Computed values

| Crystal | Space group | Case | Method | Result | lab value |
|---|---|---|---|---|---|
| alpha-Ti | - | under biaxial strain of -1.6% in the (0001) plane | GFN1-xTB (tight binding) | lowest Γ-point phonon frequency excluding acoustic modes (imaginary reported as negative) 149.7 cm⁻¹ | - |
| HfGeO$_{4}$ | Cmmm, No. 65 | - | GGA-PBE | reciprocal of the direction-averaged inverse hole effective mass 1.829 m0 | - |
| Hf$_{2}$CP | P-3m1, No. 164 | - | GGA-PBEsol | C$_{13}$ 121.2 GPa; C$_{33}$ 312.4 GPa; C$_{44}$ 65.51 GPa; ħω_p (directional average) 3.670 eV; unscreened plasma energy in the basal plane 3.761 eV; intraband plasma frequency ω$_{p}$ (E ∥ c) 3.481 eV | - |
| LiIrGa$_{2}$ | Fm-3m, No. 225 | - | BLYP | density of states within about 0.2 eV of the Fermi energy 0.442 states/eV per atom; mean Fermi velocity ⟨v$_{F}$⟩ 7.233 10⁵ m/s | - |
| Sr$_{2}$ZnN$_{2}$ | I4/mmm, No. 139 | at 10 gigapascals | HSE06@PBE | computed lowest direct band-gap energy E$_{dir}$ 1.872 eV | - |
| L10 AuCu | - | under biaxial strain of +0.5% in the (001) plane | PET-OMat-S (machine-learned potential) | V/N 14.9 Å3/atom | unstrained AuCu (P4/mmm): volume 14.39 Å³/atom (diffraction) |
| half-Heusler TiPtSn | - | - | GGA-PBEsol | bulk modulus K 152 GPa | - |
| YGa2 | P6/mmm | - | PET-OMat-S (machine-learned potential) | heat of formation -0.65 eV/atom | formation enthalpy -204 kJ/mol (give or take 0.024, by direct synthesis calorimetry) |